According to GGA-PBEsol, SnGe (P63mc) (+2.4% uniaxial strain along [0001]) has a lowest optical phonon at the zone centre (negative if imaginary) of 39.26 cm⁻¹.
At the GGA-PBE level, Sr2Zr2Sb3Cl3 (Amm2) shows a density of states within about 0.2 eV of the Fermi level of 0.230 states/eV per atom.
At the HSE level, a 2D sheet of WMoSe4 (+0.5% biaxial strain in its plane) shows an ionization energy of 5.62 eV.
At the PBE+D4 level, tridymite-type AlPO4 (P63mc) (-2.4% biaxial strain in the (0001) plane) shows a volume of 17.4 Å³ per atom. In experiments on unstrained AlPO4 (P3121), the volume is 12.89 Å³/atom (diffraction).